Simulation summary

Ge4RuP4 (P1) by TASK → theoretical widest gap near the Fermi level 1.481 eV, theoretical gap between filled and empty levels 1.481 eV
orthorhombic Zn2InPN4 (Pmn21), Fe_Zn center, 1 in 8 by DSH → theoretical widest gap near the Fermi level 2.855 eV, theoretical gap between filled and empty levels 2.855 eV, net spin moment of the cell 4 μB, largest spin moment on one atom 3.557 μB
tetragonal magnesium orthotitanate (Mg2TiO4) (P4122), Sb_Mg center (4-fold site), 1 in 8 by DD-PBE0 (remark: doubtful) → theoretical widest gap near the Fermi level 2.313 eV
hexagonal BaSi4O9 (P-6c2) by PBE0 → theoretical widest gap near the Fermi level 6.949 eV, theoretical gap between filled and empty levels 6.949 eV
rhombohedral CaBi2TiO6 (R3), Cd_Bi center (3-fold site), 1 in 6 by DFT-HSE06 → theoretical widest gap near the Fermi level 2.536 eV, theoretical gap between filled and empty levels 0.809 eV, net spin moment of the cell 1 μB, largest spin moment on one atom 0.210 μB
tetragonal hafnium oxide (HfO2) (P42/nmc), W_Hf center, 6.25% W by CAM-B3LYP → theoretical widest gap near the Fermi level 6.357 eV, theoretical gap between filled and empty levels 6.357 eV, net spin moment of the cell 2 μB, largest spin moment on one atom 1.161 μB [lab value: undoped HfO2 (phase not stated): band gap 5.68 eV]
SrZnC2O6 (R-3), Se substituting for O, 1 in 24 by DD-r²SCANH → theoretical widest gap near the Fermi level 6.614 eV, theoretical gap between filled and empty levels 6.614 eV
ThNAt (P4/nmm) by HSE06+D3(BJ) → theoretical widest gap near the Fermi level 3.554 eV, theoretical gap between filled and empty levels 3.554 eV
monoclinic ScPb2BiO6 (P21/c), Vac_Bi (q = 0) center, 40-atom cell by DFT-HSE06 → theoretical widest gap near the Fermi level 0.510 eV, theoretical gap between filled and empty levels 0.000 eV
cubic zirconium(IV) nitride, Cu_Zr center, 4.17% Cu by DFT-HSE06 → theoretical widest gap near the Fermi level 0.822 eV, theoretical gap between filled and empty levels 0.000 eV [lab value: undoped Zr3N4 (cubic (c-Zr3N4), I-43d): band gap 1.6 eV]
GaAl3B4N8 (Cm), P substituting for N (site 3 of 8), 1 in 16 by DD-RSH-CAM → theoretical widest gap near the Fermi level 3.397 eV, theoretical gap between filled and empty levels 3.397 eV
rhombohedral PbGe2Br6 (R-3m), Ge_Pb (q = 0) center, 36-atom cell by GW (G₀W₀@PBEsol) (remark: doubtful: the cells may differ in a second way, such as a distortion that only some of them made, so their differences needn't come from the stated change) → theoretical widest gap near the Fermi level 3.038 eV, theoretical gap between filled and empty levels 3.038 eV
Cu2CdSiSe4 (Pmn21), Tl substituting for Cd, 1 in 4 by r²SCAN+D3(BJ) → theoretical widest gap near the Fermi level 0.873 eV, theoretical gap between filled and empty levels 0.000 eV
tetragonal Zn2GeSiN4 (I-42m), Vac_Si (q = 0) center, 40-atom cell by B1WC (remark: doubtful) → theoretical widest gap near the Fermi level 1.221 eV
monoclinic Ca6S5 (C2/m), Sb_S center (site 3 of 3), 1 in 15 by DFT (LDA) (remark: doubtful: the result may have an error that comes from the set-up or the analysis) → theoretical widest gap near the Fermi level 0.451 eV
α-lead dioxide (Pbcn), C_O center, 1 in 16 by HISS → theoretical widest gap near the Fermi level 1.330 eV, theoretical gap between filled and empty levels 1.330 eV [lab value: undoped PbO2 (β, P42/mnm): optical gap 1.7 eV]
tetragonal In2Al5Sb7 (I-4m2), Sn_Al center (site 3 of 3), 1 in 10 by DFT-r2SCAN → theoretical widest gap near the Fermi level 0.614 eV, theoretical gap between filled and empty levels 0.000 eV
GdH2O2Cl (P21/m), neutral Cl vacancy, 24-atom cell by DD-r²SCANH → theoretical widest gap near the Fermi level 4.819 eV, theoretical gap between filled and empty levels 1.775 eV, net spin moment of the cell 29 μB, largest spin moment on one atom 7.023 μB
tetragonal RaZnPF (P4/nmm), Ba_Ra center, 12.5% Ba by DFT-HSE06 → theoretical widest gap near the Fermi level 1.126 eV, theoretical gap between filled and empty levels 1.126 eV
orthorhombic La2HfZrO7 (Imma) by r²SCAN+SOC → theoretical widest gap near the Fermi level 4.631 eV, theoretical gap between filled and empty levels 4.631 eV
monoclinic Ba3Sn2O7 (P2/m), Na_Ba center (8-fold site), 1 in 6 by DFT-HSE06 → theoretical widest gap near the Fermi level 2.561 eV, theoretical gap between filled and empty levels 0.000 eV, net spin moment of the cell 1 μB, largest spin moment on one atom 0.420 μB
rhombohedral ZnReF6 (R-3), O_F center, 16.7% O by SCAN → theoretical widest gap near the Fermi level 1.867 eV, theoretical gap between filled and empty levels 0.519 eV
monoclinic CdZn5S5Se (Cm), As_S center (site 1 of 5), 1 in 15 by B3LYP → theoretical widest gap near the Fermi level 1.521 eV, theoretical gap between filled and empty levels 0.000 eV
trigonal ordered MoS1.75Te0.25 (P3m1), Vac_Mo (q = 0) center (site 3 of 4), 36-atom cell by DFT-r2SCAN → theoretical widest gap near the Fermi level 0.496 eV, theoretical gap between filled and empty levels 0.496 eV
triclinic HfSnPt2S8 (P1), S_i (q = 0) center, 24-atom cell by LC-ωPBE → theoretical widest gap near the Fermi level 6.100 eV, theoretical gap between filled and empty levels 6.100 eV
post-perovskite NaZnF3 (Cmcm), neutral Na vacancy, 30-atom cell by DFT-HSE06 (remark: doubtful) → theoretical widest gap near the Fermi level 6.324 eV, net spin moment of the cell 1 μB
cubic Fr2SiCl6 (Fm-3m) by HISS → theoretical widest gap near the Fermi level 5.474 eV, theoretical gap between filled and empty levels 5.474 eV
trigonal TiP2O6F2 (P-3), Ge_P center, 1 in 6 by DFT (LDA) (remark: doubtful) → theoretical widest gap near the Fermi level 2.619 eV
rhombohedral Mg3ZnGe2O8 (R-3m), Si_Ge center, 1 in 4 by evGW0@r²SCAN → theoretical widest gap near the Fermi level 5.843 eV, theoretical gap between filled and empty levels 5.843 eV
BaAlBO3F2 (P63/m), neutral O vacancy, 48-atom cell by DD-r²SCANH → theoretical widest gap near the Fermi level 7.727 eV, theoretical gap between filled and empty levels 7.727 eV [lab value: undoped BaAlBO3F2 (P-62c): optical gap 7.52 eV (UV absorption edge)]
trigonal Sn3Br2I4 (P-3m1), In_Sn center (next to 3 Br and 3 I), 1 in 12 by revPBE0 (remark: doubtful) → theoretical widest gap near the Fermi level 1.182 eV, net spin moment of the cell 1 μB, largest spin moment on one atom 0.380 μB
hexagonal ordered TiCl1.5Br1.5 (P-62m), Vac_Br (q = 0) center, 24-atom cell by optB88-vdW → theoretical widest gap near the Fermi level 0.884 eV, theoretical gap between filled and empty levels 0.000 eV